{"compound": "monoclinic TiV2NbO8", "space_group": "Pm", "system": "(010) plane strained biaxially by +1%", "method": "DFT (PBEsol)", "volume [Å³/atom]": 17.0}
{"compound": "cubic ZrCo2", "space_group": "Fd-3m", "method": "DFT (PBEsol)", "volume [Å³/atom]": 13.2, "measured": "volume 13.89 Å³/atom (diffraction)"}
{"compound": "tetragonal KNaNiF4", "space_group": "I4mm", "system": "+2% uniaxial deformation along [110]", "method": "PET-OMat-S+D3(BJ) (machine-learned potential)", "volume [Å³/atom]": 14.2}
{"compound": "cubic BaSrNiBiO6", "space_group": "F-43m", "method": "DFT (PBEsol)", "volume [Å³/atom]": 13.2}
{"compound": "Sr3Nb2S7", "space_group": "C2/m", "system": "at 2 GPa", "method": "r2SCAN meta-GGA", "volume [Å³/atom]": 23.1}
{"compound": "monoclinic ordered Sn0.25Ge0.25Si0.5O2", "space_group": "C2", "method": "MACE-MPA-0 (machine-learned potential)", "volume [Å³/atom]": 16.8}
{"compound": "hexagonal CdAl2SnO6", "space_group": "P-6m2", "method": "DFT (PBEsol)", "volume [Å³/atom]": 12.3}
{"compound": "beta-molybdenum digermanide", "system": "at 3 gigapascals", "method": "DFT (PBEsol)", "volume [Å³/atom]": 14.6, "measured": "MoGe2 (Pnma) at ambient pressure: volume 15.65 Å³/atom (diffraction)"}
{"compound": "tetragonal cadmium ferrite", "space_group": "I41/amd", "system": "(001) plane strained biaxially by -1%", "method": "MACE-MPA-0 (machine-learned potential)", "volume [Å³/atom]": 12.3}
{"compound": "SnWS2Se2", "space_group": "P3m1", "method": "optB88-vdW", "volume [Å³/atom]": 22.7}
{"compound": "tetragonal gadolinium oxide", "space_group": "P-4m2", "method": "PET-OMat-S (machine-learned potential)", "volume [Å³/atom]": 16.6, "measured": "Gd2O3 (Ia-3): volume 15.70 Å³/atom (diffraction)"}
{"compound": "orthorhombic Co2PtAl", "space_group": "Pmmm", "method": "DFT (PBEsol)", "volume [Å³/atom]": 12.2}
{"compound": "hexagonal LuGaO3", "space_group": "P63/mmc", "system": "(11-20) plane strained biaxially by -1.6%", "method": "PET-MAD-S 1.6 (machine-learned potential)", "volume [Å³/atom]": 11.7}
{"compound": "GaAl3N4", "space_group": "P3m1", "method": "DFT (PBEsol)", "volume [Å³/atom]": 10.7}
{"compound": "rhombohedral Co2PdNi2", "space_group": "R-3m", "system": "at 5 gigapascals", "method": "EAM (force field)", "volume [Å³/atom]": 11.6}
{"compound": "rhombohedral ordered In0.5Ga0.5AlO3", "space_group": "R3", "system": "+2.4% uniaxial deformation along [0001]", "method": "SevenNet-l3i5 (machine-learned potential)", "volume [Å³/atom]": 10.2}